Calculated properties

Formula, Space group, System, Theory, Result, experimental value
alpha-copper(I) gallium oxide, -, -, HSE06, theoretical band gap 2.45 eV, "band gap = 2.55 eV (powder, optical absorption)"
InVO4, Pnc2, (110) surface, r2SCAN, surface formation energy 1.01 J/m², -
6H-barium ruthenium trioxide, "P63/mmc, hexagonal", -, r2SCAN, maximum magnetic moment on an individual atom 1.15 μ_B; spontaneous magnetization 0.35 T; magnitude of the spin polarization at the Fermi level 100 %; E(lowest non-FM order) − E(FM) 15 meV per magnetic atom, "BaRuO3 (3C cubic perovskite, Pm-3m): saturation moment per atom = 0.16 μB"
Bi2PoTeSe, "P2/m, monoclinic", -, r2SCAN+D4, bulk modulus B0 29 GPa, -
Ti3VFe4Sb4, "P-43m, cubic", -, r2SCAN, bulk modulus B0 97 GPa, -
half-Heusler ZrCoAs, -, -, r2SCAN, bulk modulus B0 163 GPa, -
ZrNbFe4, "F-43m, cubic", -, PBEsol, V/N 13.2 A^3/atom, -
Ca3RhBi3, Pnma, -, r2SCAN+rVV10, E_f -0.75 eV atom⁻¹, -
NbMnCo, "Imma, orthorhombic", "double counting: fixed, kelvin: 600", "PBEsol+DMFT at 600 K with a fixed double counting, paramagnetic", PM-state E_gap (DMFT) 0.0 eV; DMFT mass enhancement 1.70; γ_DMFT per f.u. 16.1 mJ/(mol K²); maximum single-axis long-lived local moment of the paramagnetic phase from DMFT 0.90 μ_B; largest DMFT instantaneous local moment m_inst along the spin quantisation axis 2.26 μ_B, -
manganous ferrite (MnFe2O4), "P4122, tetragonal", -, derived from the RPA on the spins' coupling (on r2SCAN+U's orbitals), absolute RPA energy difference between the ferromagnetic state and the lowest-energy competing magnetic order 256 meV per magnetic atom, -
LaMnAlO4, "Pnma, orthorhombic", -, r2SCAN+U, V/N 14.1 A^3/atom, -
Ba3CaGeN4, P-1, -, r2SCAN, calculated density 5.29 g/cc; cohesive energy 4.21 eV atom⁻¹, -